Calculated properties

According to GFN1-xTB (tight binding), Sn3SiGe2 (Imm2) (+2% biaxial strain in the (001) plane) has a cell volume per atom of 28.4 A^3/atom.
At the r2SCAN level, Ag$_3$SiP$_7$ (No. 11) shows a ⟨d⟩ from the Si site to its 6 NNs of 2.554 Å.
In the lab, unstrained PbSe (NaCl type, Fm-3m) shows a zone-centre TO phonon of 44 cm⁻¹ (77 K). According to PET-MAD-S 1.6 (machine-learned potential), B1 PbSe (-2% (001) biaxial strain) (remark: without LO-TO splitting) has a maximum zone-center phonon frequency (no LO-TO splitting) of 70 cm-1.
At the PBE level, rock-salt TiN (Fm-3m) (remark: doubtful) shows an average electron speed at the Fermi level of 7.024 10⁵ m/s.
According to PBE, Ta$_5$P$_6$ (No. 193) (uniaxial strain ∥ [11$\bar{2}$0]: +3%) has a cell volume per atom of 17.2 A^3/atom.
At the r2SCAN level, Pb$_3$HfNb$_2$O$_9$ (No. 65) (-1.2% (001) biaxial strain) shows a distance from Hf to its farthest first-shell neighbor of 2.055 Å and an ε$_⊥$ (normal to the (001) plane) of 0.790 %.
According to PET-MAD-S 1.6 (machine-learned potential), AlBSb$_2$ (No. 160) (+2.25% (0001) biaxial strain) has a cell volume per atom of 24.4 A^3/atom.
At the PBE level, HfAl$_2$ (No. 227) shows a cell volume per atom of 17.4 A^3/atom.
As measured, ZrN (Fm-3m) has a formation enthalpy of -365.3 kJ/mol (298 K, NIST-JANAF thermochemical tables). At the PBE level, rock-salt ZrN shows a formation energy of -1.76 eV atom⁻¹.
Experiment gives Si (Fd-3m) a longitudinal speed of sound of 8.99 km/s (single crystal), a transverse speed of sound of 5.32 km/s (298 K, quasi-isotropic) and a Debye temperature of 645 K (compiled low-temperature limit). Experiment gives Si (cubic, Fd-3m) a Poisson's ratio of 0.28 and a Knoop hardness of 1150 kgf/mm² (298 K). According to GFN1-xTB (tight binding), 4H-Si (No. 194) has an elastic constant C$_{44}$ of 37.88 GPa, a polycrystalline Poisson's ratio ν (Hill average) of 0.268, a calculated Vickers hardness (empirical relation) of 6.914 GPa, a polycrystalline longitudinal elastic wave velocity v$_l$ of 8.256 km/s, a transverse wave speed c$_T$ in a polycrystalline solid of 4.648 km/s and a Debye characteristic temperature from elastic data of 549.4 K.
According to rigid-ion Morse (force field), ordered Mg$_{0.2}$Zn$_{0.8}$O (No. 160) (+1% (0001) biaxial strain) has a strain energy of 1.795 meV per atom and an average in-plane normal stress (+ tensile, − compressive) of 2.425 GPa.
At the PBE level, Cs$_2$PbO$_3$ (No. 63) shows a formation energy of -1.30 eV atom⁻¹.
At the PET-OMat-S+D3(BJ) (machine-learned potential) level, PbSnBr$_6$ (No. 146) shows a bulk modulus B$_0$ of 12 GPa.
At the PBE level, GeOSe (No. 198) shows a cell volume per atom of 15.7 A^3/atom.
At the PBE level, Nb4NiSi3 (I4/mcm) shows a formation energy of -0.63 eV atom⁻¹.
Experiment gives Ag (Fm-3m) a C44 of 44 GPa (fcc, single crystal). At the PBE level, Ag shows an elastic constant C$_{44}$ of 41.72 GPa.
According to PBE, Pb$_3$Sn (No. 160) has an elastic constant C$_{13}$ of 17.24 GPa, an elastic constant C$_{33}$ of 48.56 GPa, an elastic constant C$_{44}$ of 10.15 GPa, a polycrystalline Poisson's ratio ν (Hill average) of 0.319, a polycrystalline longitudinal elastic wave velocity v$_l$ of 2.424 km/s and a transverse wave speed c$_T$ in a polycrystalline solid of 1.249 km/s.
At the LDA level, VWN$_2$ (No. 25) shows a cell volume per atom of 9.1 A^3/atom.
According to PBEsol, Fe$_3$PtSeTe$_3$ (No. 156) (remark: doubtful) has a density of states within about 0.2 eV of the Fermi energy of 0.975 states/eV per atom, a spin polarization ratio near the Fermi energy of -25.25 % and a highest spin moment of any atom of 1.758 Bohr magnetons.
At the PBE level, WPt (No. 123) (uniaxial strain ∥ [110]: -4.5%, transverse dimensions constant) shows a density of states within about 0.2 eV of the Fermi energy of 0.666 states/eV per atom, an average electron speed at the Fermi level of 4.918 10⁵ m/s, a strain energy of 43.56 meV per atom and an axial stress under uniaxial loading (tensile positive) of -20.60 GPa.
At the PET-OMAD-S (machine-learned potential) level, HfZrTiN$_3$ (No. 156) (-3% (0001) biaxial strain) shows a strain energy of 24.78 meV per atom and an average in-plane normal stress (+ tensile, − compressive) of -12.90 GPa.
According to PBEsol, ordered CdS$_{0.5}$Se$_{0.5}$ (No. 156) (uniaxial strain ∥ [11$\bar{2}$0]: +1.5%) has an average electron effective mass of 0.08 m0.
According to PBE, Sc$_2$InAl$_2$N$_5$ (No. 15) has a directionally averaged hole effective mass (harmonic mean) of 0.518 m0.
At the PET-MAD-S 1.6 (machine-learned potential) level, Cd2ZnS3 (I-4m2) shows a cell volume per atom of 23.3 A^3/atom.
According to HSE06@PBE, In$_2$GeSiO$_7$ (No. 8) (+1.5% (100) biaxial strain) has a calculated electronic band gap of 3.82 eV.
At the HSE06@PBE level, YTlBr4 (Cmmm) (+2.25% uniaxial strain along [001], other dimensions held) shows a calculated electronic band gap of 4.11 eV.
According to PBEsol, Cs$_2$AgAlF$_6$ (No. 225) (remark: without LO-TO splitting) has a maximum zone-center phonon frequency (no LO-TO splitting) of 524 cm-1.
At the LDA level, CdSnO$_2$ (No. 123) shows a density of states within about 0.2 eV of the Fermi energy of 0.138 states/eV per atom.
According to PBE, AuTe2Cl (Cmcm) (uniaxially strained by +1% along [100]) has a strain energy of 0.701 meV per atom and an axial stress under uniaxial loading (tensile positive) of 0.785 GPa.
According to PET-MAD-S 1.6 (machine-learned potential), ordered In$_{0.75}$Ga$_{0.25}$P (No. 217) has a lowest optical-branch frequency at the BZ center (negative for an imaginary mode) of 21.98 cm-1.
According to HSE03, Ba2HfRuO6 (P4/mmm) (biaxially strained by -0.8% in the (001) plane) (remark: not the ground state; doubtful: the k-mesh, or the interpolation on it, may be too coarse) has a magnetization M of 0.21 Bohr magnetons per atom.
According to rev-vdW-DF2, TiVGe$_4$ (No. 22) (remark: doubtful: it includes the strain energy of another functional's geometry) has a formation energy of -0.31 eV atom⁻¹.